First-principles data

DFT-r2SCAN run on TiAl3-type TaPd3, under 5 GPa finished: lattice constant a = 3.875 Å, lattice constant c = 7.959 Å, density = 13.90 g/cm³, mean distance to the nearest neighbour = 2.740 Å, shortest distance from Ta to its first shell of neighbours = 2.740 Å, longest distance from Ta to its first shell of neighbours = 2.777 Å; vs experiment: TaPd3 (D022, I4/mmm) at ambient pressure: a = 3.88, c = 7.978 Å
DFT-r2SCAN run on La2Li3AlSn4 [P-4m2] finished: lattice constant a = 4.510 Å, lattice constant c = 11.47 Å, density = 5.699 g/cm³, mean distance to the nearest neighbour = 2.822 Å
DFT-r2SCAN run on NiWO4 [P2/c], at 2 GPa finished: lattice constant a = 4.565 Å, lattice constant b = 5.643 Å, lattice constant c = 4.905 Å, density = 8.057 g/cm³, mean distance to the nearest neighbour = 1.880 Å, shortest distance from Ni to its first shell of neighbours = 2.024 Å; vs experiment: NiWO4 (P2/c): a = 4.6, b = 5.666, c = 4.912 Å (powder X-ray diffraction, on the paper's own axes)
DFT-PBEsol run on ecandrewsite (ZnTiO3) finished: lattice constant a = 5.068 Å, lattice constant c = 13.84 Å, density = 5.218 g/cm³, mean distance to the nearest neighbour = 1.902 Å; vs experiment: a = 5.08, c = 13.933 Å (ilmenite), density 5.12 g/cm³ (298 K)
DFT-PBEsol run on ordered Ge1.5Si1.5N4 [R3], -1.5% (0001) biaxial strain finished: lattice constant a = 9.237 Å, lattice constant c = 5.802 Å, density = 4.813 g/cm³, mean distance to the nearest neighbour = 1.753 Å, shortest distance from N to its first shell of neighbours = 1.726 Å, longest distance from N to its first shell of neighbours = 1.849 Å
DFT-HSE06 run on In3Al2Sb3As2 [Cm], under 2 GPa finished: lattice constant a = 14.39 Å, lattice constant b = 4.336 Å, lattice constant c = 10.57 Å, density = 5.282 g/cm³, mean distance to the nearest neighbour = 2.558 Å, shortest distance from As to its first shell of neighbours = 2.437 Å
DFT-PBEsol run on MnPtNi2 [P4/mmm] finished: lattice constant a = 3.646 Å, lattice constant c = 3.640 Å, density = 12.61 g/cm³, mean distance to the nearest neighbour = 2.576 Å
HSE06+D3 run on In4Ga2Te3Se3 [P3m1], +1.2% (0001) biaxial strain finished: lattice constant a = 4.142 Å, lattice constant c = 25.73 Å, density = 5.292 g/cm³, mean distance to the nearest neighbour = 2.667 Å, shortest distance from In to its first shell of neighbours = 2.617 Å, longest distance from In to its first shell of neighbours = 2.797 Å
r²SCAN+D3(BJ) run on oxammite (C2H10N2O5), under 8 GPa finished: lattice constant a = 7.580 Å, lattice constant b = 10.37 Å, lattice constant c = 3.132 Å, density = 1.918 g/cm³, mean distance to the nearest neighbour = 1.094 Å, shortest distance from C to its first shell of neighbours = 1.249 Å; vs experiment: C2H10N2O5 (P21212): a = 8.035, b = 10.309, c = 3.795 Å (diffraction, on the paper's own axes)
DFT-r2SCAN run on Nb7Ni6 [R-3m] finished: lattice constant a = 4.901 Å, lattice constant c = 26.79 Å, density = 8.961 g/cm³, mean distance to the nearest neighbour = 2.555 Å, shortest distance from Ni to its first shell of neighbours = 2.406 Å, longest distance from Ni to its first shell of neighbours = 3.002 Å
DFT-PBEsol run on Ti2FeIr2CuGa2 [P-4m2], -1% (001) biaxial strain finished: lattice constant a = 4.258 Å, lattice constant c = 5.940 Å, density = 11.39 g/cm³, mean distance to the nearest neighbour = 2.584 Å, shortest distance from Ti to its first shell of neighbours = 2.575 Å, longest distance from Ti to its first shell of neighbours = 3.011 Å
DFT-r2SCAN run on InHfZr4N4 [Cm] finished: lattice constant a = 13.85 Å, lattice constant b = 3.286 Å, lattice constant c = 6.625 Å, density = 8.095 g/cm³, mean distance to the nearest neighbour = 2.255 Å, β of the conventional cell = 103.6 °
DFT-HSE06 run on Be6CdHgS8 [F-43m] finished: lattice constant a = 10.26 Å, density = 3.837 g/cm³, mean distance to the nearest neighbour = 2.193 Å
DFT-r2SCAN run on Sc5SiSeS3 [Cm], -3.6% biaxial strain in the (010) plane finished: lattice constant a = 11.48 Å, lattice constant b = 5.373 Å, lattice constant c = 8.108 Å, density = 4.017 g/cm³, mean distance to the nearest neighbour = 2.534 Å, shortest distance from Si to its first shell of neighbours = 2.520 Å
DFT-r2SCAN run on ZrNiGe4 [P4/mmm], -1% (001) biaxial strain finished: lattice constant a = 3.779 Å, lattice constant c = 7.347 Å, density = 6.971 g/cm³, mean distance to the nearest neighbour = 2.513 Å, shortest distance from Ge to its first shell of neighbours = 2.448 Å, longest distance from Ge to its first shell of neighbours = 3.114 Å
DFT-HSE06 run on Ga2TaPO8 [Cmmm], at 6 GPa finished: lattice constant a = 6.173 Å, lattice constant b = 6.332 Å, lattice constant c = 5.785 Å, density = 7.041 g/cm³, mean distance to the nearest neighbour = 1.798 Å
DFT-r2SCAN run on SnGe4S3Te2 [R3m], +2.4% (0001) biaxial strain finished: lattice constant a = 4.089 Å, lattice constant c = 51.82 Å, density = 5.051 g/cm³, mean distance to the nearest neighbour = 2.709 Å, shortest distance from S to its first shell of neighbours = 2.609 Å, longest distance from S to its first shell of neighbours = 3.098 Å
DFT-r2SCAN run on Cs4CdZnGe2 [C2/m] finished: lattice constant a = 8.162 Å, lattice constant b = 11.69 Å, lattice constant c = 6.754 Å, density = 4.405 g/cm³, mean distance to the nearest neighbour = 3.162 Å, β of the conventional cell = 90.43 °
DFT-r2SCAN run on ScAgZn4 [P63mc] finished: lattice constant a = 5.070 Å, lattice constant c = 8.497 Å, density = 7.275 g/cm³, mean distance to the nearest neighbour = 2.649 Å
DFT-PBEsol run on Co4NiSi5 [P4/m] finished: lattice constant a = 6.300 Å, lattice constant c = 2.653 Å, density = 6.857 g/cm³, mean distance to the nearest neighbour = 2.346 Å
HSE06+D3 run on C14H4Br10 [P-1], under 3 GPa finished: lattice constant a = 7.235 Å, lattice constant b = 7.812 Å, lattice constant c = 8.787 Å, density = 3.734 g/cm³, mean distance to the nearest neighbour = 1.496 Å, shortest distance from H to its first shell of neighbours = 1.088 Å; vs experiment: C14H4Br10 (P-1): a = 7.864, b = 7.97, c = 9.116 Å (273 K, X-ray diffraction, on the paper's own axes)
DFT-HSE06 run on HgCd3Se2Te2 [R3m] finished: lattice constant a = 4.498 Å, lattice constant c = 44.05 Å, density = 6.137 g/cm³, mean distance to the nearest neighbour = 2.713 Å, shortest distance from Te to its first shell of neighbours = 2.797 Å, longest distance from Te to its first shell of neighbours = 2.847 Å
r²SCAN+D3(BJ) run on Mo2ReS4Se2 [Cm] finished: lattice constant a = 12.59 Å, lattice constant b = 3.238 Å, lattice constant c = 9.670 Å, density = 6.526 g/cm³, mean distance to the nearest neighbour = 2.414 Å, β of the conventional cell = 121.0 °
HSE06+D3 run on Kr [P63/mmc] finished: lattice constant a = 4.284 Å, lattice constant c = 6.995 Å, density = 2.504 g/cm³, mean distance to the nearest neighbour = 4.284 Å, shortest distance from Kr to its first shell of neighbours = 4.284 Å, longest distance from Kr to its first shell of neighbours = 4.284 Å; vs experiment: Kr (P63/mmc): a = 4 Å (film, 26 K); Kr (fcc, Fm-3m): density 2.826 g/cm³ (solid)